Computed values

| compound | symmetry | system | method | volume [Å³ per atom] | lab value |
|---|---|---|---|---|---|
| magnesium cadmium zinc telluride MgCd2Zn2Te5 | I-4m2 | - | vdW-DF3-opt2 | 32.1 | - |
| chalcopyrite CdSnAs2 | I-42d | - | hybrid DFT (HSE06) | 28.3 | - |
| strontium copper telluride SrCu2Te2 | I4/mmm | uniaxially strained by -1.2% along [100] | PET-MAD-S 1.6+D3(BJ) (machine-learned potential) | 23.6 | - |
| Rb2SnF2Cl4 | C2/m | - | BEEF-vdW | 28.8 | - |
| CaZrSi2O7 | C2 | - | r2SCAN+D3(BJ) | 12.3 | volume = 12.38 Å³/atom (diffraction) |
| Mg2ZnO3 | I4/mmm | - | DFT (r2SCAN) | 9.4 | - |
| tantalum vanadium molybdenum oxide TaV2MoO6 | R3 | at 5 GPa | SevenNet-l3i5 (machine-learned potential) | 11.6 | - |
| CdHfAs2 | R-3m | - | BEEF-vdW | 22.6 | - |
| ordered AgBr0.5Cl0.5 | Cmmm | - | BEEF-vdW | 32.5 | - |
| Ag-Ta-W-Mo compound AgTaWMo | Pmmm | - | hybrid DFT (HSE06) | 16.5 | - |
| In2GaAlP4 | R3m | - | DFT (PBEsol) | 22.8 | - |
| seleninyl fluoride (SeOF2) | Pca21 | - | PET-OMAD-S+D3(BJ) (machine-learned potential) | 15.3 | volume = 16.44 Å³/atom (diffraction) |